First-principles data

When Ta₃W₂V (space group P4/mmm) is calculated with HSE03, the average DOS within approximately ±0.2 eV of the Fermi level is 0.936 states/eV per atom. We ran PBEsol on La₂AuAg₃ (space group Pmm2) (under 4 GPa) and found that its volume per atom is 22.0 Å³/atom. We ran LDA on ZnSnSeO₆ (space group P312) and found that its ΔH_f is -1.32 eV atom⁻¹. We ran r2SCAN on ordered Mg₀.₅Zn₀.₅Pt (space group P4/mmm) and found that its ΔH_f is -0.79 eV atom⁻¹. When Hf₅Cd (space group P4/mmm) (-1% strain applied along the [100] axis) is calculated with HSE06, the volume per atom is 22.4 Å³/atom. We ran HSE06 on Ta₂WNi (space group P4/mmm) and found that its volume per atom is 15.6 Å³/atom. We ran PBEsol on Ta₂Ti₂VN₅ (space group P-6m2) and found that its theoretical energy band gap is 0.00 eV. When ilmenite-type magnesium metagermanate is calculated with rev-vdW-DF2 (remark: without LO-TO splitting), the highest-frequency Γ mode without LO–TO splitting is 683 cm⁻¹. Experimentally, it has a highest zone-centre phonon of 719 cm⁻¹ (powder, 293 K, Raman spectroscopy). When LaNi2P2 (space group I4/mmm) (at 7.5 GPa) is calculated with optB88-vdW, the average DOS within approximately ±0.2 eV of the Fermi level is 0.361 states/eV per atom. We ran r2SCAN+D3(BJ)-ATM on delafossite ScCuO2 (space group R-3m) (-2.4% uniaxial strain along [1-100]) (remark: without LO-TO splitting) and found that its highest-frequency Γ mode without LO–TO splitting is 710 cm⁻¹. We ran r2SCAN on La₃Ge (space group I4/mmm) (fixed La₃Sn cell) and found that its average DOS within approximately ±0.2 eV of the Fermi level is 1.251 states/eV per atom, its average electron speed at the Fermi level is 3.704 10⁵ m/s, its direction-averaged Drude plasma frequency is 4.308 eV, its free-carrier plasma energy in the ab plane is 4.523 eV, its orientationally averaged ρλ figure of merit is 11.71 10⁻¹⁶ Ω m² and its basal-plane ρλ is 10.44 10⁻¹⁶ Ω m². We ran r2SCAN on Cd₃BAsO₃ (space group P6₃/mmc) and found that its volume per atom is 15.1 Å³/atom.